First-principles data

* Ga1 H1 Si1 Sr1 [P3m1], (0001) plane strained biaxially by +1%: DFT (PBE) mean electron effective mass 0.26 m_e
* CuAu-ordered In<sub>0.5</sub>Ga<sub>0.5</sub>P: DFT (PBEsol) mean electron effective mass 0.08 m_e; vs experiment: In0.5Ga0.5P (alloy, F-43m): electron mass = 0.092 m_e (film, optically detected cyclotron resonance)
* β-SiC, ε_[110] = +2.4%, uniaxial: DFT (PBEsol) (remark: doubtful: differences from other cells or methods may come from unequal k-meshes, smearings or other settings) mean electron effective mass 0.30 m_e; vs experiment: unstrained SiC (zincblende, F-43m): electron mass = 0.31 m_e
* C1 Mg1 N2 [R-3m], (0001) in-plane biaxial strain of +2.4%, no out-of-plane cell relaxation: GLLB-SC mean electron effective mass 1.12 m_e
* rock-salt MgS [Fm-3m]: DFT (PBEsol) mean electron effective mass 0.34 m_e
* TlYTe2 [R-3m]: DFT (PBEsol) (remark: doubtful: the gap is so narrow that the bands may be inverted) mean electron effective mass 0.54 m_e
* Al1 Ba1 Ge1 H1 [P3m1], (0001) plane strained biaxially by -2%: DFT (PBEsol) mean electron effective mass 0.27 m_e
* stishovite (SiO2) [P42/mnm]: DFT (PBE) mean electron effective mass 0.42 m_e; vs experiment: SiO2 (amorphous): electron mass = 0.5 m_e (film, tunnelling effective mass, thermally grown thin oxide, Fowler-Nordheim tunnelling)
* ordered LiI<sub>0.25</sub>Br<sub>0.75</sub> [Pm-3m]: r2SCAN meta-GGA mean electron effective mass 0.36 m_e
* MgZnO2 [P4/mmm]: DFT (PBE) mean electron effective mass 0.24 m_e
* rutile GeO<sub>2</sub> [P4<sub>2</sub>/mnm], at 8 GPa: PBE+D3 mean electron effective mass 0.24 m_e
* Mg1 Se2 Te1 Zn2 [P3m1], cell parameters taken from CdZn<sub>2</sub>Se<sub>2</sub>Te: mBJ mean electron effective mass 0.23 m_e
* B2 N1 P1 [P3m1]: DFT (PBE) mean electron effective mass 0.42 m_e
* As1 Mg1 Na1 [P4/nmm], (001) plane strained biaxially by -1%: DFT-LDA mean electron effective mass 0.12 m_e
* AlBN2 [P-4m2], +1.5% shear strain between [001] and [100]: DFT (PBEsol) mean electron effective mass 0.41 m_e
* cubic CdS [F-43m], at 2 GPa: DFT (PBEsol) mean electron effective mass 0.12 m_e; vs experiment: CdS (phase not stated) at ambient pressure: electron mass = 0.21 m_e (weighted average over directions)
* ordered In<sub>0.25</sub>Ga<sub>0.75</sub>P [P-4m2]: DFT (PBEsol) (remark: doubtful) mean electron effective mass 0.10 m_e
* Te1 Zn1 [F-43m], at 1 GPa: WC mean electron effective mass 0.09 m_e; vs experiment: Te1 Zn1 (F-43m) at ambient pressure: electron mass = 0.13 m_e
* delafossite LaCuO<sub>2</sub> [R-3m]: DFT (PBE) mean electron effective mass 0.70 m_e
* zinc-blende GaP [F-43m]: MS2 mean electron effective mass 0.33 m_e; vs experiment: electron mass = 0.35 m_e (298 K)
* CdH2O2 [P-3m1]: GLLB-SC mean electron effective mass 0.39 m_e
* Ca3NSb [Pm-3m], +1.6% uniaxial strain along [001], other dimensions held: RPBE mean electron effective mass 0.18 m_e
* rock-salt BaS [Fm-3m], (001) plane strained biaxially by +1%: DFT (PBE) (remark: doubtful) mean electron effective mass 0.45 m_e
* CaAl2Si2-type BaMg<sub>2</sub>As<sub>2</sub> [P-3m1]: DFT (PBE) mean electron effective mass 0.37 m_e
* InAl2N3 [I-4m2]: GLLB-SC mean electron effective mass 0.24 m_e
* 2H-SnS<sub>2</sub> [P-3m1]: LDA (VWN) mean electron effective mass 0.36 m_e
* In1 Li1 O2 [I4<sub>1</sub>/amd], (001) plane strained biaxially by +2%: PBE+D3 mean electron effective mass 0.30 m_e
* chalcopyrite LiGaTe<sub>2</sub> [I-42d]: DFT (PBEsol) (remark: doubtful) mean electron effective mass 0.50 m_e
* Ca1 Mg4 Sb4 Sr1 [C2/m]: DFT-LDA (remark: doubtful) mean electron effective mass 0.29 m_e
* ordered Sc<sub>0.5</sub>Al<sub>0.5</sub>N [R3m], ε_[1-100] = -0.8%, uniaxial: DFT (PBEsol) (remark: doubtful) mean electron effective mass 1.78 m_e
* C1 Ca1 N2 [R-3m], (0001) plane strained biaxially by +1.6%: GLLB-SC mean electron effective mass 0.62 m_e
* B3 In1 P4 [I-42m]: SCAN mean electron effective mass 0.30 m_e